First-principles data

| compound | symmetry | system | functional | remark | result | experimental value |
|---|---|---|---|---|---|---|
| Al<sub>3</sub>Mo<sub>4</sub>Ti | No. 139 | - | r2SCAN meta-GGA | without LO-TO splitting | highest optical phonon frequency at Γ 379 cm-1 | - |
| BSe | No. 166 | under biaxial strain of +1.6% in the (0001) plane, other dimensions fixed | DD-r2SCANH | doubtful: a control may not isolate what it is meant to, or may not be quite as described | calculated band-gap energy 2.66 eV | - |
| GaIn<sub>2</sub>P<sub>3</sub>Y<sub>6</sub> | No. 12 | (010) in-plane biaxial strain of +1% | PET-OMat-S (machine-learned potential) | without LO-TO splitting | highest optical phonon frequency at Γ 302 cm-1 | - |
| BaCdCl<sub>2</sub>O<sub>2</sub>Pb | No. 8 | - | r2SCAN meta-GGA | without LO-TO splitting | highest optical phonon frequency at Γ 524 cm-1 | - |
| As<sub>2</sub>EuMg<sub>2</sub> | No. 164 | - | HSE06 hybrid DFT | without LO-TO splitting | highest optical phonon frequency at Γ 270 cm-1 | - |
| Al<sub>2</sub>InN<sub>7</sub>Sc<sub>4</sub> | No. 160 | - | DFT-LDA | - | calculated direct gap E<sub>g</sub>,dir 1.504 eV | - |
| PbSe | No. 194 | - | r2SCAN meta-GGA | - | incompressibility 50 GPa | PbSe (Fm-3m): bulk modulus 54.1 GPa |
| CsMgP | P4/nmm | - | r2SCAN meta-GGA | - | mean atomic volume 29.3 Å3/atom | - |
| CsSSeY | No. 160 | - | PET-OMAD-S (machine-learned potential) | - | isotropic shear modulus μ (Hill approximation) 25.31 GPa; E<sub>Hill</sub> 62.94 GPa; second-order elastic constant C<sub>11</sub> 72.53 GPa; second-order elastic constant C<sub>12</sub> 24.24 GPa; second-order elastic constant C<sub>13</sub> 21.78 GPa; second-order elastic constant C<sub>33</sub> 88.56 GPa | - |
| BaCuP | No. 187 | - | DFT (PBEsol) | - | calculated band-gap energy 0.00 eV | - |
| RuTi<sub>4</sub>W | No. 123 | - | r2SCAN meta-GGA | - | ρλ product along [001] 14.06 10⁻¹⁶ Ω m² | - |
| S<sub>3</sub>Sc<sub>2</sub> | No. 12 | - | GAM | without LO-TO splitting | highest optical phonon frequency at Γ 353 cm-1 | - |
| AlBSb<sub>2</sub> | No. 115 | - | DFT (PBEsol) | - | lowest Γ-point phonon frequency excluding acoustic modes (imaginary reported as negative) 43.91 cm-1 | - |
| Pd<sub>2</sub>PtSe<sub>6</sub> | No. 148 | - | PET-OMat-S (machine-learned potential) | doubtful: it includes the strain energy of another functional's geometry | energy of mixing ΔE<sub>mix</sub> (reference states: PdSe<sub>2</sub> and PtSe<sub>2</sub>, both in space group P-3m1) 1.972 meV/atom | - |
| La2Zn2AsSbO2 | P4mm | +2.4% biaxial strain in the (001) plane | GAM | without LO-TO splitting | highest optical phonon frequency at Γ 348 cm-1 | - |
| orthorhombic BeN<sub>2</sub>Si | No. 33 | (001) in-plane biaxial strain of -1.6% | DFT (PBEsol) | - | mean atomic volume 8.1 Å3/atom | unstrained BeN2Si (Pna21): volume 8.36 Å³/atom (diffraction) |